Calculated properties

HfO2 (Pca21), +1.5% biaxial strain in the (001) plane by DFT (PBE) -> volume 11.6 Å^3/atom [expt.: unstrained HfO2 (P21/c): volume = 11.53 Å³/atom (diffraction)]
SnSiO4 (Cmmm), +0.5% uniaxial strain along [001] by DFT (PBE) -> maximum first-shell O–neighbour separation r_max 2.296 Å, mean transverse normal strain -0.155 %
Ag2In3 (P-3m1) by r2SCAN meta-GGA -> volume 22.9 Å^3/atom
CoCu5Sn6 (P-3m1), +2% uniaxial strain along [1-100] by DFT (PBE) -> unit-cell parameter a 4.185 Å, c-axis lattice parameter 15.29 Å, density ρ 7.928 g cm⁻³, average nearest-neighbor distance ⟨dNN⟩ 2.614 Å, smallest first-neighbour distance of cobalt 2.509 Å, maximum first-shell Co–neighbour separation r_max 2.666 Å
HfSSe, sheet, +1% biaxial strain in its plane by r2SCAN+rVV10 -> theoretical minimum direct band gap 1.327 eV
CrAu4 (I4/m, No. 87), -0.5% strain applied along the [100] axis by DFT (PBE) -> volume 17.4 Å^3/atom
Al4Se3S (P3m1, No. 156) by PET-OMAD-S+D3(BJ) (machine-learned potential) -> heat of formation -0.66 eV atom⁻¹
As2S3, two-dimensional structure, +1% in-plane uniaxial strain perpendicular to the shortest lattice vector by HSE06@PBE -> theoretical minimum direct band gap 3.057 eV
Ba2Ni2VF12 (P-1, No. 2) by r2SCAN meta-GGA -> net magnetization 0.18 Bohr magnetons per atom
Cd2HgF6 (P-3m1, No. 164), (0001) in-plane biaxial strain of +1.5% by DFT (PBEsol) -> E_strained − E_unstrained 1.366 meV/atom, mean biaxial stress (tension positive) 1.209 GPa
PdMnSbBi (P3m1), +0.75% biaxial strain in the (0001) plane by PET-OMat-S (machine-learned potential) -> volume 22.3 Å^3/atom
SrV2GeO6 (Cc) by r2SCAN meta-GGA -> net magnetization 0.40 Bohr magnetons per atom
InGaAlN3 (Cm), -2.4% biaxial strain in the (010) plane by DFT (PBE) -> theoretical energy gap 1.46 eV
TiWN2 (P4/mmm, No. 123) by revTPSS (remark: doubtful: it includes the strain energy of another functional's geometry) -> heat of formation -0.82 eV atom⁻¹
LiAu2P2 (I4/mmm) by DFT (PBE) -> unit-cell parameter a 4.350 Å, c-axis lattice parameter 9.779 Å, density ρ 8.306 g cm⁻³, average nearest-neighbor distance ⟨dNN⟩ 2.541 Å
GeSiO4 (Cc, No. 9) by HSE06 hybrid DFT -> theoretical energy gap 6.09 eV
Tl4MnBiF9 (Pmc21, No. 26) by PBE+U -> unit-cell parameter a 7.371 Å, cell parameter along the b axis 11.17 Å, c-axis lattice parameter 7.047 Å
CdP4 (P21/c, No. 14) by SevenNet-l3i5 (machine-learned potential) -> heat of formation -0.09 eV atom⁻¹
BiIn2GaO6 (R3, No. 146) by DFT (PBE) -> me* 1.07 m0
Rb2Ba3Sr3 (R3m, No. 160) by r2SCAN meta-GGA (remark: doubtful: it includes the strain energy of another functional's geometry) -> heat of formation 0.14 eV atom⁻¹
BaSrHfTiO6 (Pmmm, No. 47) by DFT (PBE) -> unit-cell parameter a 4.109 Å, cell parameter along the b axis 5.764 Å, c-axis lattice parameter 5.767 Å, density ρ 6.654 g cm⁻³, average nearest-neighbor distance ⟨dNN⟩ 2.183 Å, smallest first-neighbour distance of hafnium 2.055 Å
CdS (P63mc, No. 186), +1.2% [11-20]/[1-100] shear strain by DFT (PBE) -> me* 0.12 m0 [expt.: unstrained CdS (phase not stated): electron mass = 0.2 m_e (isotropic)]
W3Mo5 (P2/m, No. 10) by PET-MAD-S 1.6 (machine-learned potential) -> bulk modulus 204 GPa
Cs2RbI3 (I4/mmm, No. 139), +1.5% strain applied along the [001] axis by WC -> theoretical minimum direct band gap 3.889 eV
RhCu3 (Cmmm, No. 65), (001) in-plane biaxial strain of +0.75% by r2SCAN meta-GGA -> DOS near EF (about ±0.2 eV) 0.694 states/eV per atom, mean Fermi speed 4.042 10⁵ m/s
As2AlB3N6 (P3m1, No. 156), under 4 GPa pressure by PBEsol+D3(BJ) -> theoretical energy gap 0.00 eV
MnRhSi (Pnma, No. 62) by DFT (PBEsol) -> density ρ 7.790 g cm⁻³, average nearest-neighbor distance ⟨dNN⟩ 2.407 Å, unit-cell parameter a 5.845 Å, cell parameter along the b axis 3.778 Å, c-axis lattice parameter 7.178 Å, mean distance d_avg of the 4 nearest atoms from the Rh site 2.360 Å
Li2AsPS6 (Cm, No. 8), (100) in-plane biaxial strain of +1% by r2SCAN meta-GGA -> me* 2.30 m0
h-BN, uniaxially strained by -2.4% along [1-100], zero transverse strain by rVV10 -> theoretical energy gap 3.63 eV [expt.: unstrained BN (hexagonal (α-BN), P63/mmc): band gap = 6.0 eV (approximate)]
GeBiSbTe4 (I-4m2, No. 119) by PET-MAD-S 1.6 (machine-learned potential) -> heat of formation -0.02 eV atom⁻¹
BiSbSe3 (R3m) by MACE-MPA-0+D3(BJ) (machine-learned potential) -> stiffness matrix element C44 18.85 GPa
BiVC2 (P63mc, No. 186), (0001) in-plane biaxial strain of +2.4%, no out-of-plane cell relaxation by DFT (PBE) -> theoretical energy gap 0.00 eV